First-principles data

* Ta5GaSn2 (space group I4/mcm, no. 140): r2SCAN+rVV10 energy of formation -0.16 eV per atom
* La4Sn3GeO14 (space group R-3m, no. 166): DFT (r2SCAN) energy of formation -2.78 eV per atom
* tetradymite-type Bi2Te2Se (space group R-3m, no. 166): r2SCAN+rVV10 energy of formation -0.34 eV per atom [measured: formation enthalpy = -102 kJ/mol (at 298 K, by electromotive force measurements)]
* AgVWO6 (space group Cc, no. 9): DFT (r2SCAN) energy of formation -2.00 eV per atom
* chalcopyrite AgAlS2 (space group I-42d): hybrid DFT (HSE06) energy of formation -0.91 eV per atom
* La3MgS4 (space group R-3m, no. 166): DFT (r2SCAN) energy of formation -2.17 eV per atom
* KScVO4F (space group Pna21): DFT (r2SCAN) energy of formation -3.14 eV per atom
* CaRu4B4 (space group P42/n, no. 86): DFT-PBEsol energy of formation -0.37 eV per atom
* La3Ni4P4 (space group Immm, no. 71): DFT (r2SCAN) energy of formation -1.17 eV per atom
* LiAgPbTe2 (space group P3m1, no. 156): DFT (r2SCAN) energy of formation -0.58 eV per atom
* ZnGeTe2 (space group I-42d, no. 122): r2SCANh energy of formation -0.12 eV per atom
* Mg2GeTa2O9 (space group R3c, no. 161): hybrid DFT (HSE06) energy of formation -2.60 eV per atom